HSE06 predicts that B2 nickel monoaluminide has an isotropic shear modulus of 82.5 GPa, an isotropic Young's modulus of 213 GPa, an isotropic Poisson's ratio of 0.293, an elastic constant C11 of 234 GPa, an elastic constant C12 of 140 GPa and an elastic constant C13 of 140 GPa. When it is measured, the shear modulus is 70 GPa (single crystal, aggregate average of measured single-crystal constants), the Young's modulus is 195 GPa (single crystal, scanning acoustic microscopy and depth-sensing indentation), the Poisson's ratio is 0.318 (ultrasonic pulse-echo), the C11 is 211.5 GPa (single crystal) and the C12 is 143 GPa (B2, single crystal, 298 K). r²SCAN+D4 gives chalcopyrite zinc tin phosphide (space group I-42d) an elastic constant C33 of 117 GPa, an elastic constant C44 of 57.9 GPa and an elastic constant C66 of 57.6 GPa. rVV10 gives siderite (iron carbonate) (space group R-3c) a volume of 9.9 Å³/atom. In experiments on it, the volume is 9.75 Å³/atom (diffraction). PBE+D3 predicts that PrB6 (praseodymium hexaboride) (space group Pm-3m) has a formation energy of -0.50 eV/atom. PBE gives rock-salt AgCl (space group Fm-3m) a static dielectric constant of 15.5. In the lab, it shows a static permittivity of 12.3 (rock salt (B1), at 1 MHz). PBE gives CsCl-type PdSc a lattice constant a of 3.315 Å. Measurements on PdSc (Pm-3m) find a = 3.282 Å (CsCl type). r²SCAN+rVV10 predicts that D022 VNi3 (space group I4/mmm) has a volume of 10.8 Å³/atom. Measurements on it find a volume of 11.14 Å³/atom (diffraction). BEEF-vdW, with its ensemble's spread predicts that rock-salt ZrN (space group Fm-3m) has a formation energy of -1.66 eV/atom. Measurements on ZrN (Fm-3m) find a formation enthalpy of -372 kJ/mol (298 K). optB88-vdW predicts that defect chalcopyrite mercury gallium selenide has a volume of 26.5 Å³/atom. r²SCAN0 gives NaCl-type strontium selenide an elastic constant C33 of 107 GPa, an elastic constant C44 of 23.8 GPa and an elastic constant C66 of 23.8 GPa. r2SCAN gives B11Ba4FO20 (space group Cmc21) a formation energy of -2.88 eV/atom. vdW-DF-cx predicts that sodium aluminum germanide (NaAlGe) (space group P4/nmm) has a volume of 21.3 Å³/atom. Measurements on it find a volume of 21.46 Å³/atom (diffraction). r2SCAN predicts that AlOCl (aluminum oxychloride) (space group Pmmn) has a volume of 15.4 Å³/atom. Experimentally, it has a volume of 16.71 Å³/atom (diffraction). OFR2 gives Ni3Sn4 (space group C2/m) an elastic constant C33 of 187 GPa, an elastic constant C44 of 67.7 GPa and an elastic constant C66 of 50.7 GPa. BLYP predicts that Ca12Al14O33 (C12A7) (space group I-4) has a volume of 15.2 Å³/atom. LDA gives barringerite (diiron phosphide) a spin moment of Fe of 1.13 μB. When it is measured, the ordered moment is 1.7 μB (single crystal, for Fe, 77 K, polarized neutron diffraction at liquid-nitrogen temperature). HSE06, corrected for spin-orbit coupling predicts that cubic double perovskite barium magnesium tungstate has a calculated band gap of 4.40 eV. r²SCAN+D3 gives W (tungsten) a bulk modulus of 329 GPa. When it is measured, the bulk modulus is 311 GPa (bcc). HSEsol predicts that Be4Si2O7(OH)2 (space group Cmc21) has a calculated least direct gap of 7.94 eV. r²SCAN0 gives Cs2Ge3S8Zn (space group P21/c) (remark: it relaxed far from the starting structure) a formation energy of -0.91 eV/atom. revPBE gives ZnB12O14(OH)10 (space group P21/c) a volume of 9.7 Å³/atom. Experiment gives it a volume of 8.94 Å³/atom (296 K, diffraction). r²SCAN0 predicts that spinel CdIn2O4 (space group Fd-3m) has a calculated band gap of 3.68 eV. vdW-DF2 predicts that cubic Laves phase Ir2Nd has a formation energy of -0.81 eV/atom. In the lab, it shows a formation enthalpy of -203 kJ/mol (give or take 0.016, by direct synthesis calorimetry). vdW-DF2 gives khatyrkite (copper dialuminide) an elastic constant C33 of 143 GPa, an elastic constant C44 of 13.3 GPa and an elastic constant C66 of 27.2 GPa.